Calculated properties

Task: estimate the DFT-PBEsol result for Zr3TiBi4 (P3m1).
Answer: cell volume per atom 25.1 Å³/atom

Task: estimate the DFT-PBEsol result for platinum disulphide (PtS₂) (Pnnm, No. 58).
Answer: cell volume per atom 17.5 Å³/atom
As measured, PtS2 (P-3m1) has a volume of 18.26 Å³/atom (diffraction).

Task: estimate the HSE12s result for Au₂CdSiTe₄ (I4̄2m, No. 121).
Answer: cell volume per atom 30.7 Å³/atom

Q: What does DFT (r2SCAN) give for Hf2CAs (P63/mmc) (-1% biaxial strain in the (0001) plane)?
A: The cell volume per atom is 15.6 Å³/atom.

Q: What does DFT-PBEsol give for molybdenum(IV) selenide (MoSe₂) (P3̄m1, No. 164)?
A: The cell volume per atom is 20.0 Å³/atom.

Q: What does DFT-PBEsol give for KSmS₂ (R3̄m, No. 166)?
A: The cell volume per atom is 26.3 Å³/atom.
As measured, KSmS2 (R-3m) has a volume of 26.78 Å³/atom (293 K, diffraction).

Q: What does DFT (r2SCAN) give for LiAuH2S2 (Pm)?
A: The cell volume per atom is 16.4 Å³/atom.

Q: What does DFT-PBEsol give for CrPt (P4/mmm, No. 123) (-3% strain applied along the [001] axis)?
A: The cell volume per atom is 13.3 Å³/atom.

Task: estimate the DFT-PBEsol result for TiSnSe₄O₁₂ (P1̄, No. 2).
Answer: cell volume per atom 14.4 Å³/atom

Task: estimate the r²SCAN+D3(BJ) result for C₆H₁₀Cl₄N₄Pd (P1̄, No. 2).
Answer: cell volume per atom 12.3 Å³/atom

Q: What does DFT (LDA) give for Sr3Ga (P4/mmm)?
A: The cell volume per atom is 36.6 Å³/atom.

Q: What does DFT-PBEsol give for Ni₂FeGaN (P4/mmm, No. 123)?
A: The cell volume per atom is 10.4 Å³/atom.

Q: What does rVV10 give for C₄Br₂F₆Te (C2/c, No. 15) (at 6 GPa)?
A: The cell volume per atom is 14.3 Å³/atom.

Task: estimate the DFT (r2SCAN) result for CdIrLi₂ (I4/mmm, No. 139).
Answer: cell volume per atom 14.6 Å³/atom

Q: What does MACE-MPA-0 (machine-learned potential) give for BaZrPbO₅ (C2/c, No. 15) (-1% equibiaxial strain in (100))?
A: The cell volume per atom is 17.1 Å³/atom.

Q: What does DFT-PBEsol give for Mo3Cr2 (P4/mmm)?
A: The cell volume per atom is 13.7 Å³/atom.